cubic elpasolite Cs2NaYF6: theory against experiment

Lattice constant a
- calculated, GGA-PBEsol: 8.996 Å
- calculated, r²SCAN: 9.012 Å
- calculated, HSE: 9.109 Å
- calculated, GGA-PBE: 9.19 Å
- lab: 9.057 Å (powder X-ray diffraction)

Highest zone-center phonon (calculated without LO-TO splitting)
- calculated, GGA-PBEsol: 469 cm⁻¹
- calculated, GGA-PBE: 447.9 cm⁻¹
- calculated, r²SCAN: 468 cm⁻¹
- calculated, HSE: 463 cm⁻¹
- calculated, PET-OMAD-S (machine-learned potential): 466.4 cm⁻¹
- calculated, PET-MAD-S 1.6 (machine-learned potential): 464.3 cm⁻¹
- lab: 468 cm⁻¹